When zinc-blende GaP is calculated with MACE-MPA-0+D3(BJ) (machine-learned potential), the G<sub>H</sub> is 39.44 GPa, the polycrystalline Young's modulus (Hill) is 102.1 GPa, the elastic tensor component C<sub>11</sub> is 119.4 GPa, the elastic tensor component C<sub>12</sub> is 64.64 GPa, the elastic tensor component C<sub>44</sub> is 50.34 GPa and the Poisson's ratio (Voigt–Reuss–Hill average) is 0.295. In the lab, GaP (F-43m) shows a shear modulus of 56.5 GPa, a Young's modulus of 142 GPa, a C11 of 141.2 GPa (single crystal, 300 K), a C12 of 62.03 GPa, a C44 of 70.47 GPa (zincblende, single crystal, 300 K, n-type, 1-8e16 cm-3) and a Poisson's ratio of 0.31 (single crystal).

We ran SevenNet-0 (machine-learned potential) on an ultrathin sheet of GaTlSeTe (remark: doubtful: it includes the strain energy of another functional's geometry) and found that its formation energy is -0.24 eV atom⁻¹.

When AlGa<sub>2</sub>InAs<sub>2</sub>P<sub>2</sub> (Pm) ((3,3) superlattice) is calculated with PBEsol, the cell volume per atom is 22.7 Å³/atom.

When a sheet of TiS2 (two layers, turned 180°, S over S) is calculated with vdW-DF-cx, the density of electronic states g(E) within roughly 0.2 eV on either side of the Fermi level is 0.133 states/eV per atom and the interlayer binding energy of the bilayer is 0.286 J/m^2.

When SnZnCu<sub>2</sub>S<sub>4</sub> (I-4) is calculated with PET-MAD-S 1.6 (machine-learned potential), the cell volume per atom is 19.9 Å³/atom. Measurements on SnZnCu2S4 (I-4) find a volume of 20.02 Å³/atom (293 K, diffraction).

We ran PBE on VHfO<sub>4</sub> (Cmmm) ((1,1) superlattice) (remark: doubtful) and found that its density of electronic states g(E) within roughly 0.4 eV on either side of the Fermi level is 0.404 states/eV per atom and its spin polarization ratio near the Fermi energy is 99.11 %.

We ran PBEsol on MnFeCo4Ni2 (P3m1) (2 + 2 superlattice) and found that its density ρ is 9.266 g/cc, its mean NN distance is 2.419 Å, its lattice parameter a is 2.453 Å, its cell parameter along the c axis is 31.90 Å, its average distance from Fe to its 12 nearest neighbors is 2.473 Å and its average distance from Mn to its 12 nearest neighbors is 2.431 Å.

We ran revPBE on TiHfGe<sub>2</sub>Si<sub>2</sub> (F222) ((1,1) superlattice) and found that its formation energy is -0.41 eV atom⁻¹.

We ran PBE on body-centered cubic Mo and found that its cell volume per atom is 15.8 Å³/atom. Experiment gives Mo (Im-3m) a volume of 15.57 Å³/atom (diffraction).

We ran PBEsol on AlInScN<sub>3</sub> (I4mm) and found that its lattice parameter a is 3.153 Å, its cell parameter along the c axis is 13.14 Å, its density ρ is 5.818 g/cc, its mean NN distance is 2.078 Å and its average distance from In to its 6 nearest neighbors is 2.248 Å.

We ran PET-MAD-S 1.6 (machine-learned potential) on NbV<sub>2</sub>CN<sub>2</sub> (Amm2) and found that its B<sub>0</sub> is 245 GPa.

When a sheet of Bi2S3 is calculated with r²SCAN+D4, the E<sub>vac</sub> − E<sub>CBM</sub> is 5.22 eV.

When ZnPdTiHf (P4mm) ((1,1) superlattice) is calculated with PBEsol, the cell volume per atom is 16.3 Å³/atom.

We ran PET-OMat-S (machine-learned potential) on fcc Pd and found that its cell volume per atom is 15.3 Å³/atom. As measured, it has a volume of 14.75 Å³/atom (diffraction).

We ran r²SCAN0 on AlGaS<sub>3</sub> (Cc) and found that its calculated energy gap is 4.21 eV.

We ran PBEsol on TaYSiGe (Pc) ((2,2) superlattice) and found that its calculated energy gap is 0.00 eV.

When SbAsS<sub>2</sub>I<sub>2</sub> (Pmc2<sub>1</sub>) ((2,2) superlattice) is calculated with r²SCAN+D3(BJ), the formation energy is -0.42 eV atom⁻¹.

When LaCeCl6 (P-6) is calculated with HSE06+D3(BJ), the magnetic moment per atom is 0.12 Bohr magnetons per atom.

When an ultrathin sheet of SbBiSeTe<sub>2</sub> (bilayer, parallel stacking, Te over Se) is calculated with PBEsol+D3 (remark: doubtful), the VBM depth below vacuum is 4.86 eV.

When ordered Hg<sub>0.5</sub>Zn<sub>0.5</sub>Se (P6<sub>3</sub>mc) is calculated with PBE, the lattice parameter a is 4.228 Å, the cell parameter along the c axis is 13.99 Å, the density ρ is 6.497 g/cc, the mean NN distance is 2.549 Å and the average distance from Hg to its 4 nearest neighbors is 2.676 Å.

When MnFeCo2 (Immm) is calculated with r²SCAN, the magnetic moment per atom is 2.42 Bohr magnetons per atom.

When In<sub>4</sub>AsPSb<sub>2</sub> (Pm) ((1,1) superlattice) is calculated with SevenNet-0 (machine-learned potential), the cell volume per atom is 32.2 Å³/atom.

We ran PBEsol on TaO<sub>2</sub>F (P4/mmm) and found that its formation energy is -2.92 eV atom⁻¹.

We ran PBE on Ga<sub>2</sub>InAlN<sub>2</sub>As<sub>2</sub> (Pc) ((2,2) superlattice) and found that its formation energy is -0.23 eV atom⁻¹.

When Pb<sub>4</sub>GeCSn<sub>2</sub> (P-4m2) ((3,3) superlattice) is calculated with PET-OMAD-S (machine-learned potential), the formation energy is 0.66 eV atom⁻¹.

When InBN<sub>2</sub> (P3m1) is calculated with WC, the orientationally averaged effective hole mass (harmonic average) is 0.381 m_e.

When Ga6P5As (Cm) is calculated with GFN1-xTB (tight binding), the G<sub>H</sub> is 34.38 GPa, the polycrystalline Young's modulus (Hill) is 88.11 GPa, the maximum zone-centre phonon frequency ω<sub>max</sub> of the modelled cell is 335.3 1/cm, the Poisson's ratio (Voigt–Reuss–Hill average) is 0.281, the Vickers hardness predicted by an empirical model is 5.192 GPa and the aggregate compressional wave velocity V<sub>P</sub> is 5.351 km s⁻¹.

We ran PBE on WMoZr<sub>2</sub>N<sub>4</sub> (P-6m2) ((1,1) superlattice) and found that its density of electronic states g(E) within roughly 0.4 eV on either side of the Fermi level is 0.425 states/eV per atom.

We ran RPBE on NaRbH<sub>2</sub>O<sub>2</sub> (Pm) and found that its electron effective mass m* is 0.55 m_e.

When an ultrathin sheet of TaSe<sub>2</sub> is calculated with LDA (remark: doubtful: it includes the strain energy of another functional's geometry), the formation energy is -0.78 eV atom⁻¹.

When Zn4TeSeS2 (P-4m2) (2 + 2 superlattice) is calculated with PET-OMAD-S+D3(BJ) (machine-learned potential), the cell volume per atom is 21.3 Å³/atom.

When CuSrBaO<sub>2</sub>Te (P4mm) ((1,1) superlattice) is calculated with MACE-MPA-0 (machine-learned potential), the G<sub>H</sub> is 31.76 GPa, the polycrystalline Young's modulus (Hill) is 80.77 GPa, the maximum zone-centre phonon frequency ω<sub>max</sub> of the modelled cell is 427.3 1/cm, the Poisson's ratio (Voigt–Reuss–Hill average) is 0.272, the aggregate compressional wave velocity V<sub>P</sub> is 4.158 km s⁻¹ and the speed of sound (shear waves, polycrystal) is 2.328 km s⁻¹.